Computed values

r²SCAN run on Hf5GaS8 in C2/m, #12 finished: E_f = -1.5 eV per atom
r²SCAN+rVV10 run on C12H8CuN6O7 in C2/c, #15 finished: E_f = -0.1 eV per atom
r²SCAN+rVV10 run on Bi2LaSb2 in Cmcm, #63 finished: E_f = -0.5 eV per atom
r²SCAN run on Zn4Co2La3 in C2/m, #12 finished: E_f = -0.2 eV per atom
r²SCAN run on Nb2MgO6 in P2_1/c, #14 finished: E_f = -2.9 eV per atom [experiment: Nb2MgO6 (Pbcn): formation enthalpy = -2576 kJ/mol (powder, DSC heat of reaction of MgO with Nb2O5)]
r²SCAN run on SnZn6Y12 in Im-3, #204 finished: E_f = -0.3 eV per atom
r²SCAN+rVV10 run on Ga2Rb2Sb2Se in C2/m, #12 finished: E_f = -0.6 eV per atom
r²SCAN run on Cr3C2 in R-3c, #167 finished: E_f = 0.0 eV per atom [experiment: Cr3C2 (orthorhombic, Pnma): formation enthalpy = -87.8 kJ/mol (298 K)]
r²SCAN run on Sn4Au2Y3 in C2/m, #12 finished: E_f = -0.7 eV per atom
r²SCAN+U+rVV10 run on Mn2AgK3Cl8 in P-3m1, #164 finished: E_f = -1.7 eV per atom
r²SCAN+U run on PuYBa2O6 in I4/m, #87 finished: E_f = -3.4 eV per atom
r²SCAN+rVV10 run on C13H13NO3S in P21 finished: E_f = -0.2 eV per atom
r²SCAN run on Mg3K4F10 in I4/mmm, #139 finished: E_f = -3.5 eV per atom
r²SCAN run on Zn2Ag15Y2 in R-3m, #166 finished: E_f = 0.0 eV per atom
r²SCAN run on Fe17Tb2N3 in R-3m, #166 finished: E_f = -0.3 eV per atom
r²SCAN run on FePd12Al3 in P4/mmm finished: E_f = -0.5 eV per atom
r²SCAN run on TcMg2SrN4 in Pmn2_1, #31 finished: E_f = -0.8 eV per atom
r²SCAN+U run on VUF6 in Fm-3m, #225 finished: E_f = -3.6 eV per atom
r²SCAN+rVV10 run on C14H15ClN2 in P2_1, #4 finished: E_f = -0.1 eV per atom
r²SCAN run on IrNiBaSi2 in I-4m2, #119 finished: E_f = -0.7 eV per atom
r²SCAN run on SrCu2Ge2 in I4/mmm finished: E_f = -0.4 eV per atom
r²SCAN+rVV10 run on MgCuCl3 in P2_1/m, #11 finished: E_f = -1.6 eV per atom
r²SCAN run on NaH5P2O6 in Cc finished: E_f = -1.6 eV per atom
r²SCAN run on GaPdHo in Pnma, #62 finished: E_f = -1.0 eV per atom